crystal, symmetry, case, functional, net magnetization [Bohr magnetons per atom], lab value
tetragonal Fe2PtPd, #139, "(1 0 0) facet, 3.8 Å film", r2SCAN+rVV10, 1.87, -
FeNi2GaN, P4/mmm, -, LDA, 0.38, -
cubic LaGd3Pt4Bi4, #215, -, PW91+U, 1.75, -
rhombohedral NiFe, #166, "(11-20) facet, 7.4 Å film", PBEsol, 1.69, -
FeCo, -, "thin (110)-oriented layer, about 8 Å thick", PBEsol, 2.24, -
monoclinic Fe3Ni4, #12, "(0 0 1) facet, 11.6 Å film", PBE, 1.53, -
hexagonal GdNi5, #191, -, PBEsol, 1.37, saturation moment per atom 1.033 μB
Co, -, "(111) film, about 10 Å thick, with Pt for the outermost Co", PBEsol, 1.10, -
fcc Ni, -, -, PBE, 0.64, saturation moment per atom 0.62 μB (fcc)
monoclinic RuNi2Cu2, #12, "(0 0 1) facet, 4.1 Å film", PBEsol, 0.29, -
hexagonal BaPbV2Se6, #187, -, PW91, 0.15, -
trigonal FeCoNi, #156, "(11-20) facet, 4.9 Å film", LDA, 1.68, -
Fe2Ni, Cmme, "(110) surface, 5.8 Å film", r2SCAN, 2.16, -
L12 Ni3Ga, -, "(1 1 1) facet, 4.1 Å film", WC, 0.29, -